According to r2SCAN, ScNb2In3 [Cmmm] has a volume of 20.2 Å³/atom.
According to DSH, C16H4Cl4N4 [P-1] has a theoretical band gap of 3.15 eV.
According to HSE06, Mg2ZnHg4Te7 [R3m] has a formation energy of -0.53 eV/atom.
According to r2SCAN+D3(BJ), C3H6N10O3 [P1] (under 4 GPa) has a lattice constant b of 6.730 Å, a lattice constant c of 7.170 Å, a density of 2.152 g/cm³, a mean distance to the nearest neighbour of 1.187 Å, a shortest distance from O to its first shell of neighbours of 0.994 Å and a change in volume of -12.41 %. In the lab, C3H6N10O3 (P1) shows a = 3.994, b = 6.999, c = 7.979 Å (single crystal, 296 K, single-crystal XRD, on the paper's own axes).
According to vdW-DF2, Y2CBrCl [P1] has a theoretical band gap of 1.01 eV.
According to HSE06, ordered Cd0.25Hg0.75S0.5Te0.5 [R3m] has a theoretical band gap of 0.00 eV.
At the r2SCAN level, Ba4Zn2Al [R-3m] shows a density of states within about 0.2 eV of the Fermi level of 0.857 states/eV per atom.
At the r2SCAN level, Li14P2N6O3 [P-3] ((0001) in-plane biaxial strain of -1.2%) shows an electron effective mass of 0.69 m_e.
At the PBEsol level, ZrTiVN3 [P3m1] (+0.8% biaxial strain in the (0001) plane) shows a volume of 9.9 Å³/atom.
At the HSE06 level, Fe7InN2 [Fm-3m] ((001) in-plane biaxial strain of -0.75%) (remark: doubtful) shows an energy relative to the unstrained cell of 0.941 meV/atom and a mean in-plane stress, positive in tension of -2.062 GPa.
At the PET-OMat-S (machine-learned potential) level, FePt5 [C2/m] shows a formation energy of -0.14 eV/atom.
According to HSE06+D3(BJ), C4Br4S3 [P-1] (using the C4Cl4S3 cell parameters) has a theoretical smallest direct gap of 2.514 eV.